Calculated properties

Formula & Symmetry & System & Functional & Remark & Result & expt. \\
\hline
Be12BC5 & P4/mmm & - & r²SCAN & - & average volume per atom 6.9 A^3/atom & - \\
MoBO3 & No. 15 & - & HSE & - & magnetic moment 0.00 μB per atom & - \\
Hf$_{2}$GeN$_{4}$ & Fd$\bar{3}$m & - & Meep, on r²SCAN & - & polarization extinction ratio (PER) of the wire grid at 193 nm 33.2 dB; wire-grid transmission for the passed polarisation at 193 nm 30 % & - \\
Ba$_{4}$CaCo$_{2}$N$_{4}$ & P2$_{1}$/c & temperature: 300 & Boltzmann equation in r²SCAN & - & mode-averaged phonon linewidth normalized by frequency at 300 K with the r2SCAN meta-GGA 4.0 %; proportion of the phonon thermal conductivity due to interband tunnelling at 300 K in r2SCAN 21 % & - \\
PbHf$_{3}$O$_{8}$ & Immm & - & HSE & - & calculated E$_{g}$ (direct) 3.10 eV; mass density 9.35 g/cm3; signed distance to the hull of all other phases (positive above) 45 meV atom⁻¹ & - \\
CdZn$_{2}$TeIBr$_{3}$ & Imm2 & - & r²SCAN & without LO-TO splitting & top zone-centre optical mode 210 cm-1 & - \\
SrZn2Sb2 & P-3m1 & - & HSE & - & calculated E$_{gap}$ 0.38 eV & band gap = 0.27 eV (polycrystal, thermal gap from the Seebeck maximum) \\
ordered Mg$_{0.5}$Cd$_{0.5}$Sn$_{0.5}$Ge$_{0.5}$P$_{2}$ & I$\bar{4}$ & - & HSE & - & calculated E$_{g}$ (direct) 1.98 eV; calculated band gap with SOC 1.96 eV; mass density 3.96 g/cm3; signed distance to the hull of all other phases (positive above) 5 meV atom⁻¹ & - \\
Hg$_{2}$Be$_{9}$Te$_{9}$ & P3m1 & - & r²SCAN & - & magnetic moment 0.00 μB per atom & - \\
Sc$_{3}$HfN$_{4}$ & Pm$\bar{3}$m & - & r²SCAN & - & lowest plasma energy E$_{p}$ over electric-field directions 5.09 eV; second-largest principal plasma energy ħω_p as a fraction of the largest 1; integrated solar absorptance A$_{sol}$ of an optically flat surface 47 %; daylight transmittance at a film thickness of 200 nm 52 %; −Re(ε)/Im(ε) at a wavelength of 555 nm 0.00; reflectance (555 nm) 8 % & - \\
YAlGe & P63/mmc & (11-20) surface & r²SCAN & - & surface energy per unit area 0.87 J/m^2 & - \\
V2CSb & P63/mmc & - & r²SCAN & - & maximum magnetic moment on an individual atom 0.69 Bohr magnetons; J$_{s}$ 0.00 T; absolute spin polarisation at the Fermi level 0.00 %; magnetic energy difference ΔE = E$_{other}$ − E$_{FM}$ (lowest-energy other order) -24 meV per magnetic atom & - \\